| Compound | Space group | experiment | Method | Result |
|---|---|---|---|---|
| LiLaO2 | I41/amd, #141 | - | r2SCAN+rVV10 | formation energy ΔEcp relative to the most competing phases 163 meV atom⁻¹ |
| CoMnPN3 | Cc | - | r2SCAN+rVV10 | volume 10.3 Å³ per atom |
| Zn2Fe(CN)6 | P-31m, #162 | - | r2SCAN+rVV10 | magnetization M 0.00 μ_B/atom |
| Nd2O3 | P4/mbm | Nd2O3 (P321): volume 15.35 Å³/atom (diffraction) | DFT-r2SCAN | volume 14.4 Å³ per atom |
| LiMn6Bi6 | P-62m, #189 | - | DFT-PBE | magnetization M 1.66 μ_B/atom |
| MnNi5CuAl | Immm | - | DFT-r2SCAN | magnetization M 0.66 μ_B/atom |
| ThPt2Si2 | P4/nmm, #129 | - | DFT-r2SCAN | magnetization M 0.00 μ_B/atom |
| lithium nitride (Li3N) | R3m, #160 | Li3N (P6/mmm): formation enthalpy -0.42735 eV/atom (298 K, solution calorimetry) | DFT-r2SCAN | E_form -0.41 eV/atom |